Simulation summary

Q: What does DFT-HSE06 give for AlSn₃Cu₂ in Fmm2, No. 42 (uniaxially strained by -3.6% along [010]) (remark: doubtful: this method may have relaxed the cell to another structure than the given one; without LO-TO splitting)?
A: The top optical phonon is 192 cm⁻¹.

Task: estimate the PET-OMAD-S (machine-learned potential) result for CaMg₇Se₈ in F4̄3m, No. 216.
Answer: shear modulus (Hill average) 8.38 GPa, Young's modulus (Hill average) 23.67 GPa, elastic constant C11 51.23 GPa, elastic constant C12 41.49 GPa, elastic constant C44 12.06 GPa and highest zone-centre vibration of the computed cell 293.5 cm⁻¹

Q: What does DFT-r2SCAN give for HgGaAsS in R3m, No. 160?
A: The energy of formation is -0.39 eV per atom.

Task: estimate the DD-RSH-CAM+SOC result for Ag₂VPO₆ in C2/m, No. 12 (at 8 gigapascals).
Answer: calculated band gap 4.37 eV

Task: estimate the DFT (LDA) result for L12 Ni3Mn in Pm-3m (on the lattice of Ni3Pd).
Answer: lowest optical phonon at the zone centre (negative if imaginary) 198.1 cm⁻¹

Q: What does PET-OMat-S (machine-learned potential) give for V6RhSi in Pm-3?
A: The lowest optical phonon at the zone centre (negative if imaginary) is 157.3 cm⁻¹.

Q: What does DFT-PBEsol give for V6Mo3MnCr2 in Cmmm (+2.4% uniaxial strain along [010], other dimensions held)?
A: The lowest optical phonon at the zone centre (negative if imaginary) is 147.7 cm⁻¹.

Q: What does rVV10 give for BiSbAlS4Br in Cm (-0.8% biaxial strain in the (001) plane)?
A: The volume is 24.0 Å³ per atom.

Task: estimate the MACE-MPA-0 (machine-learned potential) result for In₄NSbPAs in Cm, No. 8.
Answer: shear modulus (Hill average) 22.69 GPa, Young's modulus (Hill average) 60.63 GPa, highest zone-centre vibration of the computed cell 437.3 cm⁻¹, energy of mixing from In4NP2As and In4NSb2As in the Cm structure -14.41 meV/atom, Poisson's ratio (Hill average) 0.336 and Vickers hardness (empirical estimate) 3.427 GPa

Q: What does DFT-HSE06 give for BaHgSn in P-6m2?
A: The density of states within about 0.2 eV of the Fermi level is 0.265 states/eV per atom, the mean Fermi velocity is 3.475 10⁵ m/s, the shear modulus (Hill average) is 22.34 GPa, the Young's modulus (Hill average) is 55.13 GPa, the elastic constant C11 is 81.59 GPa and the elastic constant C12 is 26.34 GPa.

Q: What does DFT (LDA) give for ordered Ba₀.₅Ca₀.₅Cu₂Si₂N in Cmmm, No. 65 (remark: doubtful: it includes the strain energy of another functional's geometry)?
A: The energy of mixing from CaCu2Si2N and BaCu2Si2N in the I4/mmm structure is 21.72 meV/atom.

Task: estimate the MS0 result for Ca₃AlN₃ in P4/mmm, No. 123.
Answer: calculated band gap 0.00 eV

Q: What does r²SCAN+D3(BJ)-ATM give for Ca₂InSbO₆ in C2/m, No. 12 ((100) biaxial strain, ε = +0.8%)?
A: The calculated smallest direct gap is 3.039 eV.
Measurements on unstrained Ca2InSbO6 (P21/c) find a band gap of 4.5 eV (powder, diffuse reflectance).

Task: estimate the DFT-r2SCAN result for LiIBr₂ in P6₃/mmc, No. 194 (remark: without LO-TO splitting).
Answer: top optical phonon 257 cm⁻¹

Q: What does DFT-r2SCAN give for Rb₂PtS₂ in Immm, No. 71?
A: The energy of formation is -1.12 eV per atom.

Task: estimate the DFT-PBEsol result for HfTaNb₂C₄ in Cmmm, No. 65.
Answer: bulk modulus 309 GPa

Task: estimate the MACE-MPA-0 (machine-learned potential) result for CsCoS₂ in Immm, No. 71 (under uniaxial strain of -3.6% in the [001] direction, other dimensions fixed) (remark: doubtful: it relaxed to a cell whose proportions differ from the given one's by over 8%; without LO-TO splitting).
Answer: top optical phonon 320 cm⁻¹

Q: What does optB88-vdW give for ordered W₀.₅Mo₀.₅GeSi in Cm, No. 8 (remark: doubtful: it includes the strain energy of another functional's geometry)?
A: The energy of formation is -0.08 eV per atom.

Q: What does rev-vdW-DF2 give for KGaSnS₄ in I4̄, No. 82?
A: The energy of formation is -0.82 eV per atom.

Q: What does rVV10 give for K₂HfI₆ in R3̄, No. 148?
A: The hole mass (harmonic mean over directions) is 0.520 m_e, the shear modulus (Hill average) is 2.53 GPa, the Young's modulus (Hill average) is 7.20 GPa, the elastic constant C11 is 22.01 GPa and the elastic constant C12 is 13.15 GPa.

Task: estimate the DFT-HSE06 result for ordered LaBr₂I₀.₅Cl₀.₅ in Amm2, No. 38.
Answer: calculated band gap 3.43 eV

Q: What does DFT-PBEsol give for SbNbO₄ in I4₁/a, No. 88?
A: The volume is 12.5 Å³ per atom.
Experiment gives SbNbO4 (Pna21) a volume of 13.47 Å³/atom (diffraction).

Q: What does DFT-PBEsol give for Ba₂PtO₄ in Pbam, No. 55?
A: The transverse speed of sound in a polycrystal is 2.022 km/s and the elastic Debye temperature is 269.8 K.

Task: estimate the DFT (LDA) result for V3W5 in Im-3m.
Answer: bulk modulus 292 GPa

Q: What does rev-vdW-DF2 give for YTeI in Pmmn (remark: doubtful)?
A: The hole mass (harmonic mean over directions) is 0.404 m_e.

Task: estimate the r²SCAN+rVV10 result for Mg₄Bi₂O in I4/mmm, No. 139.
Answer: calculated smallest direct gap 1.008 eV

Q: What does AM05 give for ScAu2Sn in P4/mmm?
A: The volume is 19.0 Å³ per atom.

Q: What does DFT-HSE06 give for ordered SrZr₀.₅Ti₀.₅O₃ in C2/m, No. 12 ((001) biaxial strain, ε = +1.6%)?
A: The calculated smallest direct gap is 4.113 eV.

Task: estimate the DFT-r2SCAN result for magnesium boronitride in P6₃/m, No. 176 (at 3 gigapascals).
Answer: calculated band gap 2.72 eV

Q: What does DFT-PBEsol give for Pb₂HgSnSe₄ in P2/m, No. 10?
A: The bulk modulus is 57 GPa.

Task: estimate the vdW-DF-cx result for Cu₂NiPbO₄ in P2/m, No. 10 (in the Cu₂NiSnO₄ lattice).
Answer: net moment 0.24 μB per atom

Task: estimate the DFT-HSE06 result for ScInN2 in Amm2.
Answer: energy of formation -0.87 eV per atom